Simulation summary

| Formula | Symmetry | Case | Functional | Remark | Result | expt. |
|---|---|---|---|---|---|---|
| cubic perovskite TaNaO3 | - | +1% biaxial strain in the (001) plane | DFT-LDA | - | ρ 6.803 g/cm³; average nearest-neighbor distance 2.132 Å; minimum first-shell distance around Na 2.785 Å; distance from sodium to the furthest atom in its first coordination sphere 2.803 Å; ε_zz (z normal to the (001) plane) -0.295 % | unstrained TaNaO3 (perovskite type, Pnma): density 7.119 g/cm³ (X-ray cell volume) |
| wurtzite AlSb | - | - | GGA-PBEsol | - | ρ 4.212 g/cm³; average nearest-neighbor distance 2.668 Å; a 4.349 Å; c-axis lattice parameter 7.162 Å; shortest distance between aluminum and a neighbouring atom 2.668 Å | AlSb (cubic, F-43m): density 4.26 g/cm³ (298 K) |
| TaFeBa2O6 | #225 | - | GGA-PBEsol | - | ρ 7.666 g/cm³; average nearest-neighbor distance 2.169 Å; a 8.074 Å; mean distance d_avg of the 6 nearest atoms from the Fe site 2.046 Å | - |
| Ti3TaGe4Si4 | #5 | - | r²SCAN | - | ρ 6.723 g/cm³; average nearest-neighbor distance 2.547 Å; a 8.447 Å; lattice parameter b 4.910 Å; c-axis lattice parameter 8.663 Å; conventional-cell β 90.10 ° | - |
| B2 CoFe | Pm-3m | +1.6% uniaxial strain along [001] | GGA-PBE | - | ρ 8.193 g/cm³; average nearest-neighbor distance 2.472 Å; minimum first-shell distance around Fe 2.472 Å; distance from iron to the furthest atom in its first coordination sphere 2.472 Å; mean strain normal to the load axis -0.556 % | unstrained CoFe (wairauite, Pm-3m): density 8.23 g/cm³ (calculated from X-ray cell) |
| GaIn3O6 | R3 | - | GGA-PBE | - | ρ 6.826 g/cm³; average nearest-neighbor distance 2.077 Å; a 5.455 Å; c-axis lattice parameter 14.45 Å; mean distance d_avg of the 6 nearest atoms from the Ga site 2.057 Å | - |
| AlPdRhFe | #47 | - | GGA-PBEsol | not the ground state | ρ 9.077 g/cm³; average nearest-neighbor distance 2.581 Å; a 2.909 Å; lattice parameter b 4.265 Å; c-axis lattice parameter 4.307 Å; mean distance d_avg of the 12 nearest atoms from the Pd site 2.717 Å | - |
| TlInS2-III | #194 | - | r²SCAN | - | ρ 6.583 g/cm³; average nearest-neighbor distance 2.792 Å; a 3.863 Å; c-axis lattice parameter 14.96 Å; mean distance d_avg of the 6 nearest atoms from the In site 2.655 Å | a = 3.83, c = 14.88 Å (X-ray diffraction) |